{"compound": "ordered Ta0.25Nb0.75S2", "space_group": "P2/m", "method": "SevenNet-l3i5 (machine-learned potential)", "formation energy [eV/atom]": -0.86}
{"compound": "ordered In0.5Ga0.5N", "space_group": "R-3m", "system": "at 16 GPa", "method": "MACE-MPA-0 (machine-learned potential)", "lowest optical phonon at the zone centre (negative if imaginary) [cm⁻¹]": 133.2}
{"compound": "Mo6C5", "space_group": "C2/m", "method": "DFT (LDA)", "volume [Å³/atom]": 10.9}
{"compound": "PbVCSn", "space_group": "Pmm2", "system": "at 10 GPa", "method": "DFT (PBE)", "density of states within about 0.2 eV of the Fermi level [states/eV per atom]": 0.559}
{"compound": "Ga5P4As", "space_group": "Imm2", "method": "GFN1-xTB (tight binding)", "shear modulus (Hill average) [GPa]": 37.42, "Young's modulus (Hill average) [GPa]": 94.55}
{"compound": "TaAl", "space_group": "Cmmm", "method": "DFT (r2SCAN)", "transverse speed of sound in a polycrystal [km/s]": 2.461, "elastic Debye temperature [K]": 322.4}
{"compound": "MnIr2NiAl4", "space_group": "Cmmm", "method": "DFT (PBE)", "net magnetic moment [μB/atom]": 0.13}
{"compound": "MoSnS4", "space_group": "P-6m2", "method": "hybrid DFT (HSE06)", "computed smallest direct gap [eV]": 1.651}
{"compound": "Ta3Mn3Sb2", "space_group": "Pmm2", "method": "WC", "net magnetic moment [μB/atom]": 0.72}
{"compound": "Ag3Cu3Al2", "space_group": "Pm", "system": "on the lattice of Ag3Cu3Sn2", "method": "DFT (PBEsol)", "density of states within about 0.2 eV of the Fermi level [states/eV per atom]": 0.331}
{"compound": "rock-salt LaN", "space_group": "Fm-3m", "method": "DFT (PBEsol)", "shear modulus (Hill average) [GPa]": 69.43, "Young's modulus (Hill average) [GPa]": 176.8, "elastic constant C11 [GPa]": 221.9, "elastic constant C12 [GPa]": 84.23, "elastic constant C44 [GPa]": 69.83, "Poisson's ratio (Hill average)": 0.274}
{"compound": "Zn6S2SeTe3", "space_group": "Cm", "method": "DFT (PBEsol)", "mean electron effective mass [m_e]": 0.11}
{"compound": "FeS", "system": "two-dimensional structure, on the lattice of FeSe", "method": "MS2", "remark": "doubtful", "computed band gap [eV]": 0.00}
{"compound": "Na2ZnS2", "space_group": "Ibam", "method": "MACE-MPA-0 (machine-learned potential)", "volume [Å³/atom]": 21.6}
{"compound": "NbSnSe2Te2", "system": "two-dimensional structure", "method": "DFT (PBEsol)", "computed band gap [eV]": 0.00}
{"compound": "AuCuFe2Bi2", "space_group": "P-4m2", "method": "MACE-MPA-0 (machine-learned potential)", "remark": "doubtful: it relaxed to a cell whose proportions differ from the given one's by over 8%", "volume [Å³/atom]": 18.9}
{"compound": "tetragonal PbTiO3", "method": "hybrid DFT (HSE06)", "computed smallest direct gap [eV]": 3.907}
{"compound": "ω-Nb", "space_group": "P6/mmm", "method": "rev-vdW-DF2", "remark": "doubtful: the average over energy may be far from the value at the Fermi level itself, and can even change the other way", "density of states within about 0.2 eV of the Fermi level [states/eV per atom]": 0.959}
{"compound": "InGaPAs", "space_group": "P3m1", "system": "+5.4% shear strain between [1-100] and [11-20]", "method": "DFT (PBE)", "energy relative to the unstrained cell [meV/atom]": 7.125, "shear stress [GPa]": 1.711}
{"compound": "La3FeAl2O9", "space_group": "P4/mmm", "system": "+2% uniaxial strain along [001]", "method": "DFT (LDA)", "net magnetic moment [μB/atom]": 0.17}
{"compound": "Ag4CuAuIn2", "space_group": "Pmm2", "method": "SevenNet-0 (machine-learned potential)", "remark": "without LO-TO splitting", "highest zone-center phonon frequency [cm-1]": 147}
{"compound": "CoAgAl2", "space_group": "P4/mmm", "method": "PET-OMat-S (machine-learned potential)", "volume [Å³/atom]": 14.1}
{"compound": "W2CoPt", "space_group": "Pmm2", "system": "at 4 GPa", "method": "optB86b-vdW", "volume [Å³/atom]": 14.1}
{"compound": "Cr2HfZrN4", "space_group": "Cmmm", "system": "-3% biaxial strain in the (001) plane", "method": "DFT (PBE)", "net magnetic moment [μB/atom]": 0.69}
{"compound": "ordered Hf0.5Zr0.5O2", "space_group": "Cmmm", "method": "PBE0@PBE", "computed smallest direct gap [eV]": 6.405}
{"compound": "ZnGeI4", "system": "two-dimensional structure", "method": "PET-OMat-S (machine-learned potential)", "remark": "without LO-TO splitting", "highest zone-center phonon frequency [cm-1]": 176}
{"compound": "MnTiO3-I", "method": "DFT (PBEsol)", "volume [Å³/atom]": 10.5, "experimental value": "volume = 10.89 Å³/atom (diffraction)"}
{"compound": "β-Si3N4", "space_group": "P63/m", "system": "-1.6% uniaxial strain along [0001]", "method": "GFN1-xTB (tight binding)", "volume [Å³/atom]": 11.2, "experimental value": "unstrained Si3N4 (P63/m): volume = 10.42 Å³/atom (diffraction)"}
{"compound": "SnNbH4", "space_group": "R-3m", "system": "on the lattice of TiNbH4", "method": "DFT (r2SCAN)", "density of states within about 0.2 eV of the Fermi level [states/eV per atom]": 0.377}
{"compound": "WMoS2Te2", "space_group": "P-6m2", "method": "rVV10", "bulk modulus [GPa]": 50}
{"compound": "MgSiO3", "space_group": "R32", "system": "+2.4% uniaxial strain along [1-100]", "method": "DFT (PBE)", "mean transverse strain [%]": -0.592}
{"compound": "Pb11Bi", "space_group": "Pmm2", "method": "PET-MAD-S 1.6 (machine-learned potential)", "formation energy [eV/atom]": 0.03}